Simulation summary

* wurtzite zinc telluride, +1% biaxial strain in the (11-20) plane: DFT (PBEsol) (remark: without LO-TO splitting) highest zone-center phonon frequency 180 cm⁻¹ [measured: unstrained ZnTe (F-43m): highest zone-centre phonon 176.8 cm⁻¹ (inelastic neutron scattering at room temperature)]
* C6MoNb2TaTi2 (C2, No. 5): DFT (PBEsol) (remark: without LO-TO splitting) highest zone-center phonon frequency 716 cm⁻¹
* Se2TlY (P63/mmc, No. 194), +2% biaxial strain in the (0001) plane, other dimensions held: DFT (PBEsol) (remark: without LO-TO splitting) highest zone-center phonon frequency 214 cm⁻¹
* chalcopyrite copper gallium ditelluride (I-42d, No. 122), +1.5% uniaxial strain along [110]: DFT (r2SCAN) (remark: without LO-TO splitting) highest zone-center phonon frequency 204 cm⁻¹